Crystal & Space group & Method & Atomic volume [A^3/atom] & experiment \\
\hline
Hf2ZrZnP & Cmc21 & GGA-PBEsol & 18.7 & - \\
orthorhombic SrGa$_2$Te$_4$ & Cccm & MACE-MPA-0 (machine-learned potential) & 34.3 & volume 32.54 Å³/atom (diffraction) \\
orthorhombic ordered In$_{0.5}$Ga$_{0.5}$Se$_{0.75}$S$_{0.25}$ & Fmm2 & GGA-PBEsol & 24.0 & - \\
monoclinic HfTa$_2$Se$_6$ & C2/m & r²SCAN+D3(BJ) & 22.9 & - \\
Ba2ZnO3 & C2/c & HSE06 & 17.5 & volume 17.36 Å³/atom (diffraction) \\
monoclinic ordered Ga$_{0.6}$Al$_{0.4}$As$_{0.6}$Sb$_{0.4}$ & Cm & r²SCAN & 25.2 & - \\
cubic NbCoCuIn & F$\bar{4}$3m & r²SCAN+rVV10 & 14.5 & - \\
orthorhombic SrCuO$_2$ & Cmmm & HSE06 & 13.2 & - \\